Calculated properties

Formula, Space group, Case, Functional, Result, measured
CoMnO3(OH), P21, -, r2SCAN+rVV10, calculated band gap 1.05 eV, -
Na(ClO4)He4, Amm2, -, PBE0, calculated band gap 8.78 eV, -
RbLuHf2O6, Ima2, -, r2SCAN+rVV10, magnetic moment 0.00 μB/atom, -
ZnMn2OF4, Imm2, start: HSE06, DFT (HSE06), band gap of the HSE06 run from which G0W0 starts 3.65 eV, -
CsBiS2, R-3m, -, r2SCAN+rVV10, density 5.60 g/cm³; energy above competing phases -27 meV/atom; cohesive energy 3.30 eV/atom, -
elpasolite Cs2LiYCl6, -, -, PBE0, calculated band gap 7.15 eV, band gap = 7.5 eV (estimate from optical spectroscopy)
K2Si4S9, P1, -, DFT (r2SCAN), volume 23.5 Å³/atom, -
ScIr2Ga, I4/mmm, -, DFT-PBE, magnetic moment 0.00 μB/atom, -